Simulation summary

- Ti3IrGa5 (P-62m): DFT (r2SCAN) atomic volume 16 Å^3/atom
- orthorhombic YCu3Zn2 (Cmmm, no. 65): hybrid DFT (HSE06) atomic volume 16 Å^3/atom
- tetragonal MgZr2Rh (P4mm, no. 99): MS0 atomic volume 20 Å^3/atom
- cubic CoMgSb (F-43m, no. 216): HISS atomic volume 18 Å^3/atom
- beta-tin, -3.6% strain applied along the [100] axis: DFT-PBEsol atomic volume 27 Å^3/atom; vs expt.: unstrained Sn (I41/amd): volume 27.06 Å³/atom (298 K, diffraction)
- tetragonal GaAlN2 (P4/mmm, no. 123), -3% strain applied along the [100] axis: PET-MAD-S 1.6+D3(BJ) (machine-learned potential) atomic volume 9 Å^3/atom
- cubic YZrIn2 (Fm-3m, no. 225): TM atomic volume 24 Å^3/atom
- rhombohedral In2Ga5N7 (R3m, no. 160): DFT-PBEsol atomic volume 13 Å^3/atom
- trigonal NaLiZnS2 (P3m1, no. 156): hybrid DFT (HSE06) atomic volume 18 Å^3/atom
- orthorhombic V6Mo3MnCr2 (Cmmm, no. 65), +2.4% strain applied along the [010] axis: hybrid DFT (HSE06) atomic volume 13 Å^3/atom
- cubic CdY2Ag (Fm-3m, no. 225): DFT (LDA) atomic volume 23 Å^3/atom
- rhombohedral LiMgH3 (R3c, no. 161): DFT (LDA) atomic volume 9 Å^3/atom
- Au2Cu3 (I4/mmm), at 3 GPa: r2SCAN-L atomic volume 14 Å^3/atom
- tetragonal Mo2Ge (I4/mmm, no. 139): rVV10 atomic volume 16 Å^3/atom
- tetragonal CuIn4AlSe8 (P-42m, no. 111): DFT-PBEsol atomic volume 27 Å^3/atom
- ilmenite-type zinc metagermanate, -2.4% biaxial strain parallel to (0001): PET-OMat-S (machine-learned potential) atomic volume 10 Å^3/atom
- orthorhombic PbTi2O5 (Pmmn, no. 59), under 1.5 GPa pressure: DFT (r2SCAN) atomic volume 13 Å^3/atom
- monoclinic BeMg3Te4 (Cm, no. 8): r2SCAN-L atomic volume 30 Å^3/atom
- orthorhombic aluminum niobate (Pnc2, no. 30), +1.6% strain applied along the [100] axis: SevenNet-0 (machine-learned potential) atomic volume 11 Å^3/atom
- trigonal TaWS2Te2 (P3m1, no. 156): r2SCAN+rVV10 atomic volume 23 Å^3/atom
- ZrTiAs2O (C2/m): r2SCAN+D3(BJ) atomic volume 18 Å^3/atom
- tetragonal V5S4 (I4/m, no. 87): PET-OMat-S (machine-learned potential) atomic volume 14 Å^3/atom; vs expt.: volume 14.47 Å³/atom (diffraction)
- tetragonal BaPt2As (I-42d, no. 122), -1% strain applied along the [110] axis: HISS atomic volume 28 Å^3/atom
- cubic BaSrAgBi (F-43m, no. 216): PBEsol+D3 atomic volume 33 Å^3/atom